DFT results

DFT (PBE) run on Cu2MnTiTe4 (copper manganese titanium telluride) (I-42m, no. 121), at 4 GPa finished: maximum atom-resolved spin moment = 3.901 Bohr magnetons
r2SCAN meta-GGA run on schafarzikite (FeSb2O4) finished: maximum atom-resolved spin moment = 3.630 Bohr magnetons [measured: ordered moment = 3.8 μB (for Fe, roughly, at 4.2 K, by neutron diffraction, on a powder)]
r2SCAN meta-GGA run on KCu2CoF7 (potassium copper cobalt fluoride) (C2/c, no. 15) finished: maximum atom-resolved spin moment = 2.780 Bohr magnetons
r2SCAN meta-GGA run on CaFe3Ru4O12 (calcium iron ruthenium oxide) (Im-3, no. 204) finished: maximum atom-resolved spin moment = 3.840 Bohr magnetons